Simulation summary

Crystal	Symmetry	System	Method	Remark	Result	expt.
tetragonal CuGaO<sub>2</sub>	I4mm, #107	at 8 GPa	r2SCAN+D4	-	electronic density of states near the Fermi level (within about 0.2 eV) 0.316 states/eV per atom; average Fermi velocity 4.747 10⁵ m/s	-
dhcp Al	-	+1% biaxial strain in the (0001) plane	r2SCAN	-	electronic density of states near the Fermi level (within about 0.2 eV) 0.369 states/eV per atom; average Fermi velocity 13.72 10⁵ m/s; strain energy E<sub>s</sub> 1.738 meV per atom; average in-plane stress (tensile positive) 1.768 GPa	-
hexagonal Sc<sub>2</sub>Ga	P6<sub>3</sub>/mmc, #194	-	r2SCAN	-	electronic density of states near the Fermi level (within about 0.2 eV) 1.293 states/eV per atom	-
NiAs-type NiSe	-	-	PBEsol	-	electronic density of states near the Fermi level (within about 0.2 eV) 0.633 states/eV per atom	-
hexagonal WMoRu<sub>6</sub>	P-6m2, #187	+2% biaxial strain in the (0001) plane	r2SCAN+SOC	-	electronic density of states near the Fermi level (within about 0.2 eV) 1.004 states/eV per atom	-
rhombohedral ScVC<sub>2</sub>	R-3m, #166	+2.4% biaxial strain in the (10-10) plane, other dimensions held	RPBE	-	electronic density of states near the Fermi level (within about 0.2 eV) 0.228 states/eV per atom; average Fermi velocity 4.141 10⁵ m/s	-
monoclinic Hf<sub>2</sub>TiMoC<sub>4</sub>	C2/m, #12	-1.5% uniaxial strain along [010], other dimensions held	WC	-	electronic density of states near the Fermi level (within about 0.2 eV) 0.347 states/eV per atom	-
rhombohedral MgAl	R-3m, #166	+1.5% uniaxial strain along [1-100]	PBEsol	-	electronic density of states near the Fermi level (within about 0.2 eV) 0.411 states/eV per atom; average Fermi velocity 11.81 10⁵ m/s; strain energy E<sub>s</sub> 1.062 meV per atom; tension-positive uniaxial stress 1.267 GPa	-
hexagonal Li<sub>2</sub>PbSi	P6<sub>3</sub>/mmc, #194	at 2 GPa	PBEsol	doubtful	electronic density of states near the Fermi level (within about 0.2 eV) 0.343 states/eV per atom	-
HfFePdSi2	I-4m2	-	WC	-	electronic density of states near the Fermi level (within about 0.2 eV) 0.526 states/eV per atom	-
tetrataenite (NiFe)	-	-	vdW-DF-C09	-	electronic density of states near the Fermi level (within about 0.2 eV) 0.637 states/eV per atom; average Fermi velocity 4.631 10⁵ m/s; spin polarization ratio near the Fermi energy -44.55 %; largest atomic spin magnetic moment 2.601 Bohr magnetons	NiFe (alloy, Fm-3m): ordered moment = 2.6 μB (for Fe, neutron diffuse scattering)
trigonal Ge<sub>4</sub>SiC<sub>3</sub>	P3m1, #156	-	GFN1-xTB (tight binding)	-	electronic density of states near the Fermi level (within about 0.2 eV) 0.215 states/eV per atom	-
ThCr2Si2-type BaNi<sub>2</sub>As<sub>2</sub>	-	at 1.5 GPa	PBE	-	electronic density of states near the Fermi level (within about 0.2 eV) 0.771 states/eV per atom	-
MnFeNi	P3m1	-2.25% uniaxial strain along [0001]	r2SCAN	-	electronic density of states near the Fermi level (within about 0.2 eV) 1.177 states/eV per atom; average Fermi velocity 2.964 10⁵ m/s	-
tetragonal NbNi	P4/nmm, #129	at 7.5 GPa	PBE	-	electronic density of states near the Fermi level (within about 0.2 eV) 0.727 states/eV per atom; average Fermi velocity 3.661 10⁵ m/s	-
Ni3Sn2Sb2	C2/m	-	PBEsol	-	electronic density of states near the Fermi level (within about 0.2 eV) 0.423 states/eV per atom	-